Computed values

Compound; Space group; System; Method; Remark; Result; lab value
MgAgVO4; I-4; -; r2SCAN; -; calculated band gap Eg 2.4 eV; -
CaMg7SeSTe6; Pm; -; PBEsol; -; "harmonic average of the effective mass of holes over crystal directions 1.240 m_e; G_VRH 9.82 GPa; VRH Young's modulus 27.10 GPa; highest Gamma-point phonon wavenumber of the calculated cell 319.6 cm⁻¹; Poisson's ratio (Voigt–Reuss–Hill average) 0.380; longitudinal wave velocity of the polycrystalline aggregate 3.780 km s⁻¹"; -
Sc₃MgO; Pm3̄m; -; LDA; -; density of states within about 0.2 eV of the Fermi energy 0.615 states/eV per atom; -
Ga₃B₄P₇; I4̄m2; -; HSE06; -; calculated lowest direct band-gap energy E_dir 1.108 eV; -
In3Al2N4As; R3m; -3% biaxial strain in the (10-10) plane; rVV10; -; density of states within about 0.2 eV of the Fermi energy 0.058 states/eV per atom; -
TaVCrRu; P4mm; -; PBEsol; -; bulk modulus B0 258 GPa; -
Zn5STe4; R3m; -; DD-r2SCANH; -; calculated lowest direct band-gap energy E_dir 1.683 eV; -
CdBe₄S₂Se₃; R3m; -; PBEsol; without LO-TO splitting; top zone-centre optical mode 630 cm⁻¹; -
MoPd; Pmma; -; rVV10; -; E_form 0.0 eV/atom; -
MgZn₄SSe₄; R3m; -; PBEsol; -; "harmonic average of the effective mass of holes over crystal directions 0.278 m_e; G_VRH 25.00 GPa; VRH Young's modulus 66.20 GPa; second-order elastic constant C11 103.3 GPa; second-order elastic constant C12 44.57 GPa"; -
Ga4Te3Se; P3m1; at 6 GPa; optPBE-vdW; -; mean atomic volume 26 Å³ per atom; -
CdSbP; I2₁2₁2₁; -; PET-OMAD-S (machine-learned potential); -; E_form 0.0 eV/atom; -
MnCrAl; P4/nmm; -; rMS-RPBEl; -; density of states within about 0.2 eV of the Fermi energy 0.805 states/eV per atom; -
NaTi₂BiO₆; R3; -; HISS; -; calculated lowest direct band-gap energy E_dir 4.676 eV; Bi0.5Na0.5TiO3 (rhombohedral perovskite, R3c): band gap = 3.07 eV (powder, UV-vis absorption)
FrAlS2; C2/c; on the lattice of FrGaS2; PBEsol; -; "lowest zone-center optical phonon frequency (negative if imaginary) 27.81 cm⁻¹; mean high-frequency relative permittivity 3.735; static refractive index n(0) averaged over directions 1.933"; -
MgMoN₂; P6₃/mmc; ε_biax = +4.5% in the (101̄0) plane; r2SCAN; -; mean atomic volume 10 Å³ per atom; unstrained MgMoN2 (P63/mmc): volume = 9.68 Å³/atom (298 K, diffraction)
Ca₂MgAsSb; Cmc2₁; P = 2 GPa; r2SCAN; without LO-TO splitting; top zone-centre optical mode 295 cm⁻¹; -
Ir₅Ni; P4/mmm; ε_biax = +2% in the (110) plane; r2SCAN; doubtful; E(ε) − E(0) 19.22 meV per atom; -
Sr2GeO4; P21/m; at 4 GPa; HSE06; -; calculated band gap Eg 5.7 eV; -
AlBP₂; Pmn2₁; -; HSE06; -; calculated band gap Eg 1.3 eV; -
HgZn₃Te₄; Cm; -; PBEsol; doubtful; "mean high-frequency relative permittivity 10.12; static refractive index n(0) averaged over directions 3.181"; -
half-Heusler HfPtGe; F-43m; at 10 GPa; PBEsol; -; calculated band gap Eg 1.3 eV; -
Hf₄InSnN₂; P6̄m2; -; PBEsol+SOC; -; calculated band gap Eg 0.0 eV; -
YCo₂P₂; Fmmm; -; PBEsol; -; mean atomic volume 13 Å³ per atom; -